DFT results

B2 AlNi (110) surface in Pm-3m, No. 221, 10.2 Å thick by PBE → surface energy per unit area 1.59 J/m^2
orthorhombic ordered W0.5Mo0.5 (100) surface in Cmmm, No. 65, 7.9 Å thick by PBEsol → work function Φ 4.15 eV
tetragonal FeS in P4/nmm, No. 129, isolated sheet, 1L by PBE+D3(BJ) → work function Φ 4.79 eV
1T-PtSe2 in P-3m1, No. 164, isolated sheet, 1L by vdW-DF-C09 → IP 5.82 eV
monoclinic NiCoGeSi (001) surface in P21/m, No. 11, 5.9 Å thick by r²SCAN → work function Φ 4.36 eV
trigonal ZrHfCN in P3m1, No. 156, sodium substituting for hafnium, 1 out of 9 by optB88-vdW → DOS near E_F (about ±0.4 eV) 0.303 states/eV per atom
rock-salt AlN, lead substituting for aluminum, 1 out of 27 by mBJ → total spin moment m_s of the cell 1 μ_B, largest single-site spin moment (m_max) 0.317 μ_B
monoclinic Pt4CrV (100) surface in C2/m, No. 12, 4.2 Å thick by MACE-MPA-0 (machine-learned potential) (remark: not the ground state) → surface energy per unit area 1.91 J/m^2
Rb4STe in R-3m, neutral S vacancy, 24-atom cell, from the pure elements by PBE → defect formation enthalpy ΔH_f 3.57 eV
rhombohedral GaInNAs in R3m, No. 160, oxygen substituting for nitrogen, 1 out of 7 by PBE+D3(BJ) → DOS near E_F (about ±0.4 eV) 0.101 states/eV per atom
NbO in Pm-3m, B substituting for O, 1 in 12 by PBEsol → a-axis lattice constant 4.215 Å, avg. dopant–NN distance (4 neighbors) 2.122 Å, relative change in volume per atom 1.727 %
rhombohedral Zr4C3N in R-3m, No. 166, neutral antisite nitrogen on the carbon sublattice (site 1 of 2), 32-atom simulation cell, with respect to the elemental phases by PBEsol (remark: doubtful: it includes the strain energy of another functional's geometry) → defect formation enthalpy ΔH_f -2.13 eV
WC-type NbN (11-20) surface, 8.8 Å thick by rev-vdW-DF2 → DOS near E_F (about ±0.2 eV) 0.564 states/eV per atom
HfZr2CN2 in Imm2 by PET-MAD-S 1.6 (machine-learned potential) → ΔH_f -1.73 eV per atom
cubic In (110) surface in Im-3m, No. 229, 13.4 Å thick by r²SCAN (remark: doubtful) → DOS near E_F (about ±0.2 eV) 0.503 states/eV per atom
rhombohedral ordered AlP0.5As0.5 in R3m, No. 160, neutral hydrogen interstitial defect, 28-atom simulation cell, with respect to the elemental phases by PBEsol → defect formation enthalpy ΔH_f 1.77 eV
cubic CdTe (110) surface, 6.9 Å thick by HSE06@PBE → IP 5.65 eV; vs experimental value: ionisation energy 5.78 eV ((110) face)
trigonal MoSeTe in P-3m1, No. 164, isolated sheet, 2 ML by LDA → cleaving energy 0.24 J/m^2
CuPt-ordered InAs0.5Sb0.5 (11-20) surface in R3m, No. 160, 6.7 Å thick by RPBE → surface energy per unit area 0.34 J/m^2
C11b CuHf2 (100) surface, 4.7 Å thick by PBE → DOS near E_F (about ±0.2 eV) 1.466 states/eV per atom
In5AlN6 in P31m, (10-10) surface, 10.4 Å film by PBEsol → E_vac − E_CBM 4.79 eV
AlZr3, (0001)-oriented film, thickness t ≈ 10 Å by r²SCAN → work function Φ 4.07 eV
monoclinic Ni2Fe3 in C2/m, No. 12 by LDA → DOS near E_F (about ±0.4 eV) 1.099 states/eV per atom, spin polarization near the Fermi level -46.98 %, largest single-site spin moment (m_max) 2.604 μ_B; vs experimental value: Fe0.6Ni0.4 (alloy, Fm-3m): ordered moment 2.44 μB (polycrystal, for Fe, 298 K, disordered, neutron scattering)
WMoS2Te2 in P3m1, P substituting for Te (next to 3 Mo), 1 in 8 by PBE+D3(BJ) → substitutional energy 0.26 eV